DFT results

Q: What does HSE06 hybrid DFT give for Ba3Si6O9N4 (P3)?
A: The ion-clamped dielectric constant is 3.04, the refraction index is 1.74, the optical anisotropy Δn is 0.021, the sub-bandgap reflectance is 0.074 and the electronic polarisability is 29.9 Å³ per formula unit.

Q: What does HSE06 + spin-orbit coupling give for electrons as charge carriers in tetragonal Hf2ZrGeO8 (I-42m, no. 121)?
A: The 900 K Seebeck coefficient when doped to 1e+18 carriers per cubic centimeter is -830 uV/K, the 900 K Seebeck coefficient when doped to 1e+19 carriers per cubic centimeter is -632 uV/K, the 900 K Seebeck coefficient when doped to 1e+20 carriers per cubic centimeter is -434 uV/K and the 900 K Seebeck coefficient when doped to 1e+21 carriers per cubic centimeter is -236 uV/K.

Task: estimate the r²SCAN and HSE06 result for T′-Sm2CuO4.
Answer: ion-clamped dielectric constant 4.66, ionic contribution to the dielectric constant 12.0, refraction index 2.16, optical anisotropy Δn 0.270, sub-bandgap reflectance 0.135 and electronic polarisability 12.0 Å³ per formula unit
When it is measured, the electronic permittivity is 6.5 (single crystal, in the basal plane, 300 K, infrared reflectance).

Task: estimate the r2SCAN meta-GGA result for hexagonal CrN (P6_3/mmc, no. 194) (at 300 K).
Answer: median mean free path Λ of thermal energy carriers 160 nm, κ-weighted median phonon speed 5.0 km/s and median τph (heat carriers) 29 ps

Task: estimate the r²SCAN + spin-orbit coupling result for electrons as charge carriers in cubic Ca4Ta6O19 (I23, no. 197).
Answer: maximum power factor divided by relaxation time at 300 K 3.3 ×10¹⁰ W/(m K² s), maximum power factor divided by relaxation time at 600 K 8.9 ×10¹⁰ W/(m K² s) and maximum power factor divided by relaxation time at 900 K 15 ×10¹⁰ W/(m K² s)

Q: What does r2SCAN meta-GGA give for monoclinic Zn2(SeO4)(TeO3) (P2_1, no. 4) (remark: signs depend on the cell's orientation)?
A: The ionic Pockels coefficient r32 is 3.28 pm/V, the ionic Pockels coefficient r22 is -3.46 pm/V, the ionic Pockels coefficient r43 is 1.22 pm/V, the ionic Pockels coefficient r61 is -1.05 pm/V, the ionic Pockels coefficient r41 is 0.88 pm/V and the ionic Pockels coefficient r52 is 0.90 pm/V.

Q: What does HSE06 + spin-orbit coupling give for tetragonal Cd2OTe (I-42d, no. 122)?
A: The number density of carriers of each sign without doping at 300 K is 3.1e+15 cm⁻³, the number density of carriers of each sign without doping at 600 K is 5.3e+17 cm⁻³ and the number density of carriers of each sign without doping at 900 K is 3.6e+18 cm⁻³.

Q: What does r²SCAN+rVV10 give for ZnIn4P4S (R3m) (at 300 K)?
A: The median mean free path Λ of thermal energy carriers is 170 nm, the κ-weighted median phonon speed is 2.4 km/s and the median τph (heat carriers) is 69 ps.